DFT results

Li3AlAs2Mo2O14 [P-1]; PBE; cell volume per atom: 11.6 Å³/atom [lab value: volume = 11.31 Å³/atom (298 K, diffraction)]
Fe1 Nb1 O2 S2 [Pm], at 8 GPa; PBEsol; cell volume per atom: 12.5 Å³/atom
SrHg [Pm-3m]; PBE+D3; cell volume per atom: 31.2 Å³/atom [lab value: volume = 30.93 Å³/atom (diffraction)]
Ga3O4 [Fd-3m]; PBEsol; cell volume per atom: 11.0 Å³/atom
TiSi3O8 [P-4m2], P-4m2 order; r2SCAN; cell volume per atom: 18.6 Å³/atom
Al6 V1 Zr1 [P4/mmm]; MACE-MPA-0 (machine-learned potential); cell volume per atom: 15.9 Å³/atom
C5 Ta2 Zr3 [P-6m2]; SevenNet-l3i5 (machine-learned potential); cell volume per atom: 12.9 Å³/atom
Al3 As1 P1 Sb1 [P3m1]; PBE; cell volume per atom: 24.7 Å³/atom
Pb1 S3 Zr1 [Pnma]; PET-OMat-S (machine-learned potential); cell volume per atom: 25.1 Å³/atom [lab value: volume = 23.63 Å³/atom (diffraction)]
Cu7 Ni1 [C2/m], (001)-plane biaxial strain: +1.2%; LDA; cell volume per atom: 10.9 Å³/atom
Ga1 Ge1 In1 Te4 [I-4m2]; MACE-MPA-0 (machine-learned potential); cell volume per atom: 30.1 Å³/atom
RuO4 [C2/c], at 6 GPa; rev-vdW-DF2; cell volume per atom: 12.3 Å³/atom
barium metaantimonate (BaSb2O6) [P-31m], (0001)-plane biaxial strain: +2.4%; PW91; cell volume per atom: 17.2 Å³/atom [lab value: unstrained BaSb2O6 (P-31m): volume = 15.59 Å³/atom (294 K, diffraction)]
As1 B3 Sb2 [Imm2], (001)-plane biaxial strain: +0.75%; MACE-MPA-0 (machine-learned potential); cell volume per atom: 16.9 Å³/atom
As2 Ge1 S2 Te2 [Imm2], at 2 GPa; LDA; cell volume per atom: 22.6 Å³/atom
Sc4YN5 [I4/mmm], +0.5% uniaxial strain along [001]; PBE; cell volume per atom: 12.3 Å³/atom
Al3 As2 Ga2 P3 [Cm]; PBE; cell volume per atom: 21.9 Å³/atom
As1 Br6 Cs2 Cu1 [Fm-3m]; SevenNet-0 (machine-learned potential); cell volume per atom: 32.1 Å³/atom
W4SSe7 [P3m1]; PET-MAD-S 1.6+D3(BJ) (machine-learned potential); cell volume per atom: 20.4 Å³/atom
Al2 In1 N6 Sc3 [P31m]; rev-vdW-DF2; cell volume per atom: 13.2 Å³/atom
LiAu [P2/m]; PBEsol; cell volume per atom: 15.0 Å³/atom
In1 Li2 Pd1 [F-43m], ε_[111] = -1%, uniaxial; PET-OMat-S (machine-learned potential); cell volume per atom: 16.4 Å³/atom
Al2 In1 P3 [I-4m2]; LDA; cell volume per atom: 21.6 Å³/atom
lithium monosilicide (LiSi) [Immm]; PBEsol; cell volume per atom: 17.8 Å³/atom [lab value: LiSi (I41/a): volume = 15.70 Å³/atom (293 K, diffraction)]